Computed values

Crystal & Symmetry & Case & Method & Remark & Result & measured \\
\hline
SiC & Pmma, No. 51 & - & DFT (PBEsol) & - & heat of formation 0.47 eV/atom & SiC (phase not stated): formation enthalpy = -65.3 kJ/mol (298 K) \\
MnCoOS & Cm, No. 8 & uniaxial strain ε = -1% along [010] & DFT (PBE) & - & longest Mn bond length in the first coordination shell 2.091 Å; average Poisson strain 0.265 % & - \\
ordered CdS$_{0.5}$Se$_{0.5}$ & C2, No. 5 & - & DFT (r2SCAN) & - & theoretical density 5.139 g/cc; avg. NN distance r$_{NN}$ 2.578 Å; length of lattice vector a 8.503 Å; length of lattice vector b 24.01 Å; c 6.013 Å; β (conventional cell) 135.0 ° & - \\
ordered AgI$_{0.5}$Br$_{0.5}$ & Imm2, No. 44 & - & DFT (PBE) & - & theoretical density 6.478 g/cc; avg. NN distance r$_{NN}$ 2.932 Å; length of lattice vector a 6.014 Å; length of lattice vector b 6.033 Å; c 23.88 Å & - \\
Cs2HgBiCl6 & P4/mmm & - & revPBE+D3(BJ) & doubtful: it includes the strain energy of another functional's geometry & heat of formation -1.41 eV/atom & - \\
NaCaAsO$_4$ & Pnma, No. 62 & (001) plane strained biaxially by +4.5% & DFT (PBE) & - & length of lattice vector a 12.13 Å; length of lattice vector b 7.030 Å; c 5.139 Å; theoretical density 3.062 g/cc; avg. NN distance r$_{NN}$ 1.923 Å; shortest center-to-vertex distance in the O coordination polyhedron 1.704 Å & NaCaAsO4 (Pnma): a = 11.486, b = 6.662, c = 5.241 Å (173 K, diffraction, on the paper's own axes) \\
VSiCSn & Pmm2, No. 25 & - & DFT (PBEsol) & not the ground state; doubtful & cell volume per atom 15.7 Å^3/atom & - \\
Sr2Mn2ZnBi3 & I4mm & - & SevenNet-0 (machine-learned potential) & without LO-TO splitting & ω$_{max}$(Γ) 191 1/cm & - \\
cubic perovskite TlNiF$_3$ & - & - & SevenNet-l3i5 (machine-learned potential) & - & cell volume per atom 14.3 Å^3/atom & - \\
WNbC & P3m1, No. 156 & - & DFT (r2SCAN) & - & calculated energy gap 0.00 eV & - \\
Ti$_7$NiSi$_8$ & Cm, No. 8 & at 8 gigapascals & DFT (PBE) & - & cell volume per atom 14.0 Å^3/atom & - \\
WSe$_3$ & P6/mmm, No. 191 & - & DFT (PBE) & - & bulk elastic modulus 57 GPa & - \\
CuSnO$_2$ & - & ultrathin sheet, +0.8% in-plane uniaxial strain perpendicular to the shortest lattice vector & DFT (PBEsol) & doubtful & near-Fermi-level density of states (DOS, window half-width ≈ 0.2 eV) 0.264 states/eV per atom & - \\
BaTiO$_3$ & Amm2, No. 38 & - & hybrid DFT (HSE06) & - & calculated energy gap 3.73 eV & BaTiO3 (tetragonal perovskite): band gap = 3.2 eV (approximate value) \\
SrMg & Pm$\bar{3}$m, No. 221 & constrained to the SrCd lattice & PBE+D3(BJ) & - & calculated energy gap 0.00 eV & - \\
10H-ZnS & - & (0001) plane strained biaxially by +1.6% & DFT (r2SCAN) & - & electron effective mass m* 0.19 mₑ & unstrained ZnS (F-43m): electron mass = 0.2 m_e (infrared cyclotron resonance in pulsed fields) \\
LiMgPdHg & F-43m & - & optB86b-vdW & - & lowest Γ-point phonon frequency excluding acoustic modes (imaginary reported as negative) 121.8 1/cm & - \\
CdMn$_2$GeO$_5$ & P4/nmm, No. 129 & - & PBE+U & - & cell volume per atom 13.2 Å^3/atom & - \\
Zn$_2$PBr & R3m, No. 160 & (0001) plane strained biaxially by +1% & PBE+D3(BJ) & - & cell volume per atom 23.7 Å^3/atom & - \\
WTe2 & - & sheet, +2% uniaxial strain in its plane, at right angles to a shortest lattice vector & MACE-MPA-0 (machine-learned potential) & - & total energy per atom referenced to zero strain 3.954 meV/atom; 2D uniaxial stress σ (positive in tension) 1.713 N/m & - \\
TaZn$_3$ & Pm$\bar{3}$m, No. 221 & - & PET-OMAD-S (machine-learned potential) & - & polycrystalline P-wave velocity 4.572 km s⁻¹; transverse sound velocity v$_t$ of the polycrystalline aggregate 2.619 km s⁻¹; Debye temperature from elastic wave velocities 355.6 K & - \\
VS$_2$ & - & ultrathin sheet, uniaxially strained by +1.5% along a shortest lattice vector, transverse dimensions unchanged & DFT (PBEsol) & - & magnetic moment per atom 0.27 μB per atom & - \\
Li4GeCO6 & C2 & - & r²SCAN+rVV10 & - & electron effective mass m* 1.30 mₑ & - \\
Ni4SiGe3 & Pm & +2% biaxial strain in the (001) plane, other dimensions held & DFT (PBE) & - & near-Fermi-level density of states (DOS, window half-width ≈ 0.2 eV) 0.323 states/eV per atom; total energy per atom referenced to zero strain 10.39 meV/atom; direction-averaged in-plane stress σ$_{ip}$ (positive for tension) 6.021 GPa & - \\
Ba$_3$Ti$_2$SnO$_9$ & Cmmm, No. 65 & uniaxial strain ε = -2.4% along [100] & SevenNet-0 (machine-learned potential) & - & cell volume per atom 13.5 Å^3/atom & - \\
PbCaZr$_2$O$_6$ & P4/mmm, No. 123 & - & DFT (PBE) & - & electron effective mass m* 0.63 mₑ & - \\
MgGeN$_2$ & R3m, No. 160 & - & DFT (PBEsol) & - & length of lattice vector a 3.203 Å; c 16.24 Å; theoretical density 4.312 g/cc; avg. NN distance r$_{NN}$ 1.884 Å & MgGeN2 (Pna21): density = 4.41 g/cm³ (X-ray density, X-ray powder diffraction) \\
ZrCl4 & P2/c & at 6 GPa & r²SCAN+D3(BJ) & - & calculated energy gap 3.42 eV & - \\
ordered Cd$_{0.5}$Zn$_{0.5}$S & P3m1, No. 156 & - & DFT (LDA) & - & calculated energy gap 1.50 eV & - \\
In$_2$GeSiO$_7$ & Cm, No. 8 & - & DFT (r2SCAN) & - & electron effective mass m* 0.32 mₑ & - \\
Sc$_2$Ge$_2$Te$_5$ & P$\bar{3}$m1, No. 164 & at 6 gigapascals & GLLB-SC & - & electron effective mass m* 0.42 mₑ & - \\
Ga2AsBr & R3m & +1% biaxial strain in the (0001) plane, other dimensions held & PBE0@PBE & doubtful: the step to a band edge, which was taken from another method's bands, may not hold here & calculated energy gap 2.22 eV & - \\